Computed values

## chalcopyrite zinc germanium arsenide in I$\bar{4}$2d, No. 122, pressure: 1 GPa
DFT (LDA) results
volume per atom: 21.4 Å³ per atom
experiment: ZnGeAs2 (I-42d) at ambient pressure: volume 22.40 Å³/atom (diffraction)

## SrAuO2 in Cmmm
MACE-MPA-0 (machine-learned potential) results
bulk modulus: 86 GPa

## Pt$_5$ZnP in P4/mmm, No. 123, pressure: 10 GPa
DFT-r2SCAN results
length of lattice vector a: 3.844 Å
c: 6.849 Å
D$_{calc}$: 17.58 g/cm³
mean nearest-neighbour distance: 2.490 Å
minimum first-shell distance around Pt: 2.398 Å
maximum distance from Pt to its first-shell neighbors: 2.767 Å

## SrCa$_3$Ag$_4$ in P3m1, No. 156
PET-OMat-S (machine-learned potential) results
volume per atom: 32.5 Å³ per atom

## KB$_2$BiO$_6$ in R$\bar{3}$, No. 148
optB88-vdW results
c$_{33}$: 55.50 GPa
c$_{44}$: 22.80 GPa
Hill-averaged Poisson ratio: 0.284
longitudinal sound velocity v$_l$ (polycrystalline): 4.585 km/s
v$_t$ (polycrystal): 2.520 km/s
Debye temperature derived from elastic moduli: 348.4 K

## Cd2Hg4S3Se3 in Cm, -1.6% biaxial strain in the (100) plane
PET-MAD-S 1.6 (machine-learned potential) results
volume per atom: 27.4 Å³ per atom

## MoSnS2Te2 in P-3m1
r²SCAN+rVV10 results
remark: doubtful: the cell's symmetry or starting geometry may have kept it from a lower structure
optical reflectivity at a wavelength of 589 nm: 57.04 %
index of refraction n for 589 nm light: 2.597
optical constant k at λ = 589 nm: 3.353
index of refraction n for 193 nm light: 1.233
optical constant k at λ = 193 nm: 2.132

## Pb$_3$SiO$_5$ in I4/mcm, No. 140
DFT-PBEsol results
volume per atom: 14.6 Å³ per atom

## inverse spinel Mg2TiO4 in Imma, +1.5% biaxial strain in the (010) plane
DFT-PBEsol results
length of lattice vector a: 6.019 Å
lattice constant b: 5.911 Å
c: 8.600 Å
D$_{calc}$: 3.484 g/cm³
mean nearest-neighbour distance: 1.977 Å
minimum first-shell distance around Mg: 1.968 Å
experiment: unstrained Mg2TiO4 (Fd-3m): density 3.53 g/cm³ (298 K)

## BaBe2CdB2O6F2 in P-3, using the BaBe2ZnB2O6F2 cell parameters
DFT-HSE06 results
mean nearest-neighbour distance: 1.591 Å
Cd-site bond length averaged over the 6 nearest neighbours: 2.278 Å

## InSnBi in P$\bar{4}$3m, No. 215, at the lattice parameters of AuSnBi
HISS results
calculated energy gap: 0.00 eV

## C$_{12}$H$_6$N$_2$O$_2$S$_2$ in P2$_1$/c, No. 14, pressure: 6 GPa
r²SCAN+D3(BJ) results
length of lattice vector a: 7.329 Å
lattice constant b: 4.446 Å
c: 15.07 Å
D$_{calc}$: 2.082 g/cm³
mean nearest-neighbour distance: 1.220 Å
minimum first-shell distance around H: 1.026 Å
experiment: C12H6N2O2S2 (P21/c): a = 8.236 Å (single crystal, 171 K, single-crystal X-ray diffraction, on the paper's own axes)

## Ti$_2$CoZn in P4/mmm, No. 123
PET-OMat-S (machine-learned potential) results
remark: without LO-TO splitting
highest Γ-point phonon frequency: 262 1/cm

## Sr$_4$TeSe$_3$ in Imma, No. 74
DFT-HSE06 results
ΔE vs. P4/mmm order: -1.359 meV per atom

## WTiSn$_2$Se$_8$ in C2/m, No. 12
DFT-HSE06 results
electronic density of states near the Fermi level (within about 0.4 eV): 0.343 states/eV per atom

## thortveitite-type zinc pyrovanadate
DFT-HSE06 results
calculated energy gap: 3.91 eV